Q: What does PBE0@PBE give for Ge3SSeTe (Cm) (+4.5% shear strain between [010] and [001])?
A: The calculated bandgap is 1.19 eV.

As measured, unstrained GaAs (F-43m) has a band gap of 1.43 eV (bulk).
Q: What does mBJ give for GaAs (+3% uniaxial strain along [110])?
A: The calculated bandgap is 0.90 eV.

Task: estimate the HSE06 hybrid DFT result for Hf3Nb2Cr3N8 (Pm).
Answer: calculated bandgap 0.00 eV

Task: estimate the SCAN result for In4AsN3 (P-43m) (+2.25% uniaxial strain along [111]).
Answer: calculated bandgap 0.00 eV

Measurements on BaTiO3 (Pm-3m) find a band gap of 3.41 eV (thermal gap from high-temperature equilibrium conductivity (above 600 C), conductivity minimum vs PO2).
Q: What does WC give for cubic BaTiO3?
A: The calculated bandgap is 1.73 eV.

Task: estimate the vdW-DF-cx result for Th2InH4 (#140).
Answer: calculated bandgap 0.00 eV

Measurements on Mg0.5Zn0.5O (alloy, P63mc) find a band gap of 4.5 eV (film).
Q: What does HSE06@PBE give for ordered Mg0.5Zn0.5O (#156) (+2% uniaxial strain along [0001], other dimensions held)?
A: The calculated bandgap is 3.31 eV.

Task: estimate the HSE06 hybrid DFT result for ZrSnO4 (C2).
Answer: calculated bandgap 4.33 eV

Task: estimate the rSCAN result for an atomically thin sheet of CrFeBr6 (+0.8% biaxial strain in its plane) (remark: not the ground state).
Answer: calculated bandgap 1.05 eV

Task: estimate the HSE03 result for Ca2TiSnO6 (#123) (on the lattice of Pb2TiSnO6).
Answer: calculated bandgap 3.04 eV

Q: What does LAK give for NbAg (#123)?
A: The calculated bandgap is 0.00 eV.

Q: What does r2SCAN meta-GGA give for In4SbBi3 (Pmma) (Pmma order with 50% unlike pairs) (remark: doubtful: it relaxed to a cell whose proportions differ from the given one's by over 8%)?
A: The calculated bandgap is 0.00 eV.

In experiments on SiO2 (quartz, P3121) at ambient pressure, the band gap is 9.0 eV (approximate).
Q: What does GW (G₀W₀@PBE) give for α-quartz SiO2 (#152) (at 10 GPa)?
A: The calculated bandgap is 9.26 eV.

Task: estimate the HSE06@PBE result for Cs2PbSnCl6 (P4/m) (-1% uniaxial strain along [110]).
Answer: calculated bandgap 1.92 eV

Task: estimate the HSE06@PBE result for La2O2Se (#164) (+1% uniaxial strain along [0001]).
Answer: calculated bandgap 3.61 eV

Task: estimate the PBE0 result for ZnNi3O4 (#166).
Answer: calculated bandgap 4.56 eV

Experiment gives unstrained CdF2 (Fm-3m) a band gap of 8.0 eV (approximate value).
Q: What does PBE+D3 give for cubic CdF2 (+1.6% biaxial strain in the (111) plane)?
A: The calculated bandgap is 2.88 eV.

Q: What does HSEsol give for Cu2CdSnO4 (#12) (+1.5% biaxial strain in the (001) plane)?
A: The calculated bandgap is 1.30 eV.

Q: What does PBE0@PBE give for Hf3N2O3 (#63)?
A: The calculated bandgap is 5.42 eV.

Task: estimate the GW (G₀W₀@PBE) result for TiSiC2 (#160) (on the lattice of HfSiC2).
Answer: calculated bandgap 1.68 eV

In the lab, In0.8Al0.2P (P63mc) shows a band gap of 1.8 eV (nanostructure, 300 K, broad cathodoluminescence peak assigned to the shell).
Task: estimate the HSE06@PBE result for ordered In0.8Al0.2P (#44) (-2.4% biaxial strain in the (100) plane, other dimensions held).
Answer: calculated bandgap 1.82 eV

Q: What does LAK give for W5Nb (#65)?
A: The calculated bandgap is 0.00 eV.

Task: estimate the SCAN result for In3GaBr3 (#221).
Answer: calculated bandgap 0.00 eV

Task: estimate the rev-vdW-DF2 result for ordered MnSe0.25Te0.75 (#25) (+1.8% shear strain between [100] and [001]).
Answer: calculated bandgap 0.29 eV